Calculated properties

fluorite-type TiH₂
functional: SevenNet-0 (machine-learned potential)
V/N: 7.2 A^3/atom
observed: volume 7.42 Å³/atom (diffraction)

Pt₂CoNiSi₈ (space group #160)
functional: SevenNet-l3i5 (machine-learned potential)
V/N: 14.5 A^3/atom

ordered W₀.₅Mo₀.₅N (space group #25), biaxially strained by -1% in the (100) plane
functional: PBE
V/N: 10.1 A^3/atom

Li₂BiSbTe₄ (space group #51)
functional: PBE
V/N: 29.6 A^3/atom